Simulation summary

According to PBEsol, Sb2GaPAs2 (Imm2, orthorhombic) has a V/N of 24.4 A^3/atom.
According to PBEsol+D3(BJ), Sr2SeI2 (R-3m) (on the lattice of Sr2TeI2) has a c33 of 14.63 GPa, a c44 of 5.82 GPa and a Poisson's ratio (Voigt–Reuss–Hill average) of 0.206.
At the SevenNet-0+D3(BJ) (machine-learned potential) level, Cu6V2S4TeSe3 (Cm, monoclinic) (+1% biaxial strain in the (001) plane) shows a V/N of 20.2 A^3/atom.
At the r2SCAN level, CdPd5AlGa (I4mm) shows a density of 10.18 g/cm³, an average nearest-neighbor distance of 2.641 Å, an a-axis lattice constant of 4.119 Å, a unit cell dimension c of 14.25 Å and a mean distance d_avg of the 12 nearest atoms from the Cd site of 2.889 Å.
According to vdW-DF3-opt1, Cd2Sn2SiO8 (C2/m, monoclinic) has a calculated energy band gap of 1.00 eV.
According to PBEsol, Hf2Ag2ZnF14 (C2/m, monoclinic) (at 7.5 GPa) has a V/N of 12.4 A^3/atom.
According to HSE06, Ga2BPAs2 (Imm2, orthorhombic) has a longest B–neighbour distance in the first coordination sphere of 2.126 Å.
According to GLLB-SC, RbKOsO2F4 (Cm, monoclinic) (at 4 GPa) has a calculated lowest direct band-gap energy E_dir of 2.723 eV.
According to PBEsol, TaRuCoAl (Pmmm) has a density of 11.19 g/cm³, an average nearest-neighbor distance of 2.597 Å, an a-axis lattice constant of 3.054 Å, a cell length b of 4.201 Å, a unit cell dimension c of 4.255 Å and a mean distance d_avg of the 12 nearest atoms from the Al site of 2.735 Å.
According to r2SCAN, Bi3O4Br (P4/mmm, tetragonal) has a V/N of 18.2 A^3/atom. In the lab, Bi3O4Br (Pnna) shows a volume of 19.23 Å³/atom (diffraction).
According to MVS, SrCaSnPbTe4 (P2/m, monoclinic) (+3% uniaxial strain along [010]) has a hole effective mass (harmonic mean over directions) of 0.344 m_e.
At the MACE-MPA-0 (machine-learned potential) level, TlRbLi2Te2 (P4mm) (on the lattice of CsRbLi2Te2) shows a VRH shear modulus G of 4.78 GPa, a Hill Young's modulus EH of 12.29 GPa, a c11 of 28.54 GPa, a c12 of 2.40 GPa, a c13 of 5.53 GPa and a c33 of 9.91 GPa.